When iron on the germanium site in alpha-GeTe [No. 160] (3.7% Fe substitution) is calculated with r2SCAN, the lattice constant a is 4.174 Å, the lattice constant c is 11.15 Å, the mean distance from the doped site to its 6 nearest neighbours is 2.973 Å and the change in volume per atom is 0.039 %.

When a neutral vacant tin site in ordered Sn0.5Ge0.5Si2N4 [No. 82] (cell size N_atoms = 56) is calculated with HSE06, the calculated widest gap near the Fermi level is 1.886 eV, the calculated gap between filled and empty levels is 1.886 eV and the net spin moment of the cell is 4 μB.

When zinc on the copper site in Au2CuIn2Sn [No. 115] (on 1 of 4 sublattice sites) is calculated with PBEsol, the substitution energy is -0.7 eV.

When a Na2SrO2(11-20) slab [No. 164] (t_film = 9.4 Å) is calculated with HISS+SOC, the ionization energy is 4.7 eV.

We ran r2SCAN on TlFeS2 [C2/m] (remark: not the ground state; doubtful) and found that its density of states within about 0.2 eV of the Fermi level is 0.650 states/eV per atom.

We ran PBEsol on iron on the nickel site (site 2 of 2) in Ni2AgCuIn8 [No. 89] (on 1 of 4 sublattice sites) and found that its substitution energy is 0.9 eV.

When a (010) film of La3Pd3Ge (about 9 Å thick (on the ordered crystal's own axes), with Y for the outermost La) is calculated with HSE06, the density of states within about 0.2 eV of the Fermi level is 0.542 states/eV per atom.

We ran TM on a neutral Mo-on-Te antisite in W3MoSe6Te2 [Imm2] (24-atom cell, from the pure elements) (remark: doubtful: it includes the strain energy of another functional's geometry) and found that its defect formation energy is 4.5 eV.

When sulfur on the tellurium site (next to 4 Ag and 2 Bi) in Ag3BiTe4 [No. 12] (on 1 of 12 sublattice sites) is calculated with PBEsol, the density of states within about 0.4 eV of the Fermi level is 0.431 states/eV per atom.

When a Rh2B(001) slab [No. 58] (t_film = 9.4 Å) is calculated with r2SCAN, the mean distance to the nearest neighbour is 2.056 Å, the distance between the film's outermost nuclei is 7.871 Å and the shortest distance between two atoms is 2.034 Å.

When La2Zn2Al3 [P21/m] is calculated with r2SCAN, the lattice constant a is 4.584 Å, the lattice constant b is 7.182 Å and the lattice constant c is 10.02 Å.

We ran rev-vdW-DF2 on a (001) thin film of MgZrN2 (thickness ≈ 11 Å, indexed as {11-20} in the underlying hexagonal cell) and found that its electron affinity is 2.4 eV.

When a Ni2AlP(010) slab [No. 14] (t_film = 8.2 Å) is calculated with LDA, the work function is 4.8 eV.

We ran LDA on a PbTiO3(010) slab [No. 12] (t_film = 7.6 Å) and found that its electron affinity is 3.0 eV.

We ran AM05 on a CaMgIn(100) slab [No. 62] (t_film = 7.7 Å) and found that its work function is 2.4 eV.

When a neutral rhodium antisite on the platinum site in Rh2Pt [No. 62] (24-site supercell, μ_Rh at the Rh-rich limit) is calculated with BLYP (remark: doubtful: it includes the strain energy of another functional's geometry), the defect formation energy is 0.0 eV.

We ran r2SCAN+SOC on a Ca3Ir2B(110) slab [No. 15] (t_film = 12.2 Å) and found that its density of states within about 0.2 eV of the Fermi level is 0.386 states/eV per atom.

We ran rSCAN on tetragonal BiOCl (remark: doubtful: it includes the strain energy of another functional's geometry) and found that its energy of formation is -1.4 eV/atom. Experimentally, it has a formation enthalpy of -87.3 kcal/mol (298 K).

When a UCu2Ge2(100) slab [No. 139] (t_film = 6.0 Å) is calculated with PBEsol, the density of states within about 0.2 eV of the Fermi level is 1.678 states/eV per atom, the spin polarisation near the Fermi level is 66.20 % and the largest spin moment on one atom is 2.460 μB.

When Sn4Se4S [No. 8] is calculated with r2SCAN, the volume is 27 Å³/atom.

We ran PBEsol on a SrZnGa2Sn(100) slab [No. 44] (t_film = 8.9 Å) and found that its calculated band gap is 0.0 eV.

When BaAu5 [P6/mmm] is calculated with r2SCAN, the volume is 23 Å³/atom. Experiment gives BaAu5 (P6/mmm) a volume of 21.23 Å³/atom (diffraction).

When a sheet of Ti2VSn2S10 [C2/m] (2 layers) is calculated with r2SCAN+D3(BJ), the ionization energy is 6.5 eV.

We ran r2SCAN+D3(BJ)-ATM on a neutral vacant gallium site (next to 1 Ga, 2 S and 1 Se) in a sheet of ordered GaSe0.5S0.5 (cell size N_atoms = 32) and found that its net spin moment of the cell is 1 μB and its largest spin moment on one atom is 0.127 μB.